Computed values

hashemite (BaCrO₄) / r2SCAN / cell volume per atom: 15.4 Å^3/atom; vs measured: volume 15.38 Å³/atom (diffraction)
BaTi₅O₁₁ (P2₁/c) / r²SCANh / unit cell dimension a: 7.524 Å / lattice parameter b: 14.052 Å / cell length c: 9.917 Å / β: 130.27 deg
rocksalt TiC / vdW-DF2 / elastic tensor component C33: 440 GPa / elastic tensor component C44: 163 GPa / elastic tensor component C66: 163 GPa; vs measured: C44 175 GPa (cubic, single crystal, 298 K)
GaAs / rev-vdW-DF2 / zone-center TO phonon frequency: 255 cm-1; vs measured: zone-centre TO phonon 268 cm⁻¹ ((100) substrate, Raman)
Bi₄Ge₃O₁₂ (I-43d) / HSE06+D3 / calculated VBM–CBM gap: 5.03 eV; vs measured: band gap 4.1 eV (eulytite, 298 K, approximate)
LaCuOTe (P4/nmm) / PBEsol / cell length c: 9.189 Å; vs measured: c = 9.326 Å (single crystal, 153 K, single-crystal X-ray diffraction)
ErBiW₂O₉ (Pnma) / HSEsol (remark: 4f levels left out) / calculated VBM–CBM gap: 4.03 eV
NaCl, with r2SCAN cell and atomic positions / B3LYP / calculated lowest direct bandgap: 6.87 eV; vs measured: band gap 9.1 eV
Ru₂MnGe (Fm-3m) / r²SCAN+D4 / unit cell dimension a: 5.958 Å; vs measured: a = 5.985 Å (L21, 298 K)
orthorhombic YFeO₃ (Pnma), geometry optimized at the r²SCAN+U level / G₀W₀@HSE06 with spin-orbit coupling / calculated VBM–CBM gap: 4.35 eV; vs measured: band gap 2.6 eV
KF (Fm-3m) / PBE / high-frequency relative permittivity: 1.96; vs measured: electronic permittivity 1.85 (square of refractive index)
RbAuI₃ (C2/m) / r²SCAN+D3 / formation energy from the elements: -0.76 eV atom⁻¹
BaV₂O₆·H₂O (P2₁2₁2₁) / PBEsol, Reuss's bound at 300 K, on the crystal relaxed again in that / B0: 28 GPa
Bi₁₂TiO₂₀ (I23) / optB86b-vdW / formation energy from the elements: -1.52 eV atom⁻¹
hexagonal Ti₅Si₃ / optB86b-vdW / elastic tensor component C33: 275 GPa / elastic tensor component C44: 93.4 GPa / elastic tensor component C66: 85.3 GPa; vs measured: C33 268 GPa (hexagonal Ti5Si3, 298 K), C44 93 GPa (hexagonal Ti5Si3, 298 K), C66 89.3 GPa (single crystal, rectangular parallelepiped resonance)
CoF2 (P42/mnm) / r2SCAN / Co spin moment: 2.60 Bohr magnetons; vs measured: ordered moment 2.57 μB (rutile, powder, for Co, neutron diffraction)
CsHoZnTe₃ (Cmcm) / r2SCAN / unit cell dimension a: 4.401 Å / lattice parameter b: 17.103 Å / cell length c: 11.663 Å; vs measured: a = 4.376, b = 16.721, c = 11.582 Å (153 K, diffraction, on the paper's own axes)
olivine Tm₂ZnS₄ / AM05 / cell volume per atom: 22.6 Å^3/atom; vs measured: volume 23.21 Å³/atom (diffraction)
WCl₄ (C2/m) / r²SCAN-L / formation energy from the elements: -1.03 eV atom⁻¹; vs measured: formation enthalpy -443 kJ/mol (298 K)
RbY(TeO₃)₂ (Pnma) / vdW-DF2 / formation energy from the elements: -2.11 eV atom⁻¹
B2 TiCo (Pm-3m) / MS2 / formation energy from the elements: -0.48 eV atom⁻¹; vs measured: formation enthalpy -82.6 kJ/mol, or -0.428 eV/atom (298 K, direct synthesis calorimetry)
wurtzite CdSe / optB88-vdW / B0: 47 GPa; vs measured: bulk modulus 53 GPa
SrC₂-I / RPBE / unit cell dimension a: 4.196 Å / cell length c: 6.866 Å; vs measured: a = 4.12, c = 6.69 Å (C11)
Ba₃Zr₂S₇ (P4₂/mnm) / HSE06+D3 / calculated lowest direct bandgap: 1.67 eV; vs measured: band gap 1.28 eV (single crystal, 295 K, photoluminescence peak)
MnGa₄ (Im-3m) / r²SCAN+D3 / longitudinal wave velocity vl: 5.36 km s⁻¹ / transverse sound velocity: 3.28 km s⁻¹ / T_Debye: 419 K; vs measured: Debye temperature 389 K (cubic PtHg4 type, calorimetric, relaxation calorimetry)
tolbachite (CuCl2) (C2/m) / PBE+D3 (remark: in its own antiferromagnetic order) / total magnetic moment per atom: 0.00 μB per atom
MnSn2 (I4/mcm) / optB86b-vdW / unit cell dimension a: 6.606 Å / cell length c: 5.382 Å; vs measured: a = 6.66, c = 5.44 Å (CuAl2 type, X-ray diffraction)
rutile MnF₂ (P4₂/mnm) / B3LYP / unit cell dimension a: 4.934 Å / cell length c: 3.321 Å; vs measured: a = 4.873, c = 3.31 Å (tetragonal, distorted rutile)
CsYTe₃O₈ (R-3) / r²SCAN0 / unit cell dimension a: 7.272 Å / cell length c: 29.021 Å; vs measured: a = 7.377, c = 28.933 Å (298 K, diffraction)
B1 AgF / HSE06+D3 / zone-center TO phonon frequency: 184 cm-1; vs measured: zone-centre TO phonon 5.1 THz (NaCl structure)
weissbergite (TlSbS₂) / r²SCAN+rVV10 / ε(0): 46.3; vs measured: static permittivity 11.891 (300 K)
KY(TeO₃)₂ (Pnma) / r²SCANh / calculated VBM–CBM gap: 4.18 eV